(C4H14N2)(ClO4)2 (C2/m): calculated and measured properties

### Volume
| source | value | notes |
|---|---|---|
| experiment | 9.68 Å³/atom | 296 K, diffraction |
| r2SCAN+D4 | 9.21 Å³/atom | calculated |